{"compound": "Sn4Li2HfCa", "space_group": "P4/mmm", "method": "PET-OMAD-S (machine-learned potential)", "elastic constant C44 [GPa]": 31.75}
{"compound": "VCuTeSe", "space_group": "Pmm2", "method": "WC", "D(E) averaged from about 0.2 eV below to about 0.2 eV above EF [states/eV per atom]": 0.448, "Fermi velocity averaged over the Fermi surface [10⁵ m/s]": 2.506, "degree of spin polarisation around EF [%]": 99.95, "largest local magnetic moment (spin contribution) [μ_B]": 1.849}
{"compound": "Tl2S", "space_group": "P63/mmc", "method": "DFT (PBEsol)", "volume [A^3/atom]": 26, "observed": "Tl2S (R3): volume 28.91 Å³/atom (diffraction)"}
{"compound": "cubic SnCsBr3", "system": "biaxial ε∥ = +2.4%, (001) plane", "method": "CHGNet 0.3.0 (machine-learned potential)", "strain energy Es [meV per atom]": 3.536, "mean biaxial stress (tension positive) [GPa]": 0.584}
{"compound": "Cd3Mg2S4Se", "space_group": "R3m", "method": "DFT (PBE)", "formation energy [eV atom⁻¹]": -0.9}
{"compound": "diamond-cubic Ge", "space_group": "Fd-3m", "method": "DFT (r2SCAN)", "Poisson's ratio (Voigt–Reuss–Hill average)": 0.196, "theoretical Vickers hardness (Hv, empirical model) [GPa]": 8.170, "longitudinal sound velocity vl (polycrystalline) [km/s]": 5.210, "speed of sound (shear waves, polycrystal) [km/s]": 3.203, "elastic Debye temperature θD [K]": 370.7, "observed": "Poisson's ratio 0.278 (cubic), Knoop hardness 780 kgf/mm² (diamond, 300 K), longitudinal speed of sound 5.18 km/s (293 K), transverse speed of sound 3.207 km/s (cubic, 0 K), Debye temperature 360 K (approximate value)"}
{"compound": "SnHfO4", "space_group": "Cmmm", "system": "ε_biax = +3% in the (001) plane, all other strains zero", "method": "DFT-LDA", "remark": "without LO-TO splitting", "highest-frequency Γ mode without LO–TO splitting [cm⁻¹]": 704}
{"compound": "NiCrO2", "space_group": "P3m1", "method": "DFT (PBE)", "remark": "doubtful", "total magnetic moment per atom [μB per atom]": 1.1}
{"compound": "ordered WS0.5Se1.5", "space_group": "P21/m", "method": "rev-vdW-DF2", "formation energy [eV atom⁻¹]": -0.7}
{"compound": "SiNb2N3", "space_group": "P-3m1", "method": "SCAN", "calculated band gap [eV]": 0.0}
{"compound": "ScInO3", "space_group": "P63/mmc", "method": "MACE-MPA-0 (machine-learned potential)", "compression modulus [GPa]": 141}
{"compound": "Ni2Pd3PtFe2", "space_group": "Pmm2", "system": "biaxial ε∥ = +0.8%, (001) plane", "method": "EAM (force field)", "volume [A^3/atom]": 13}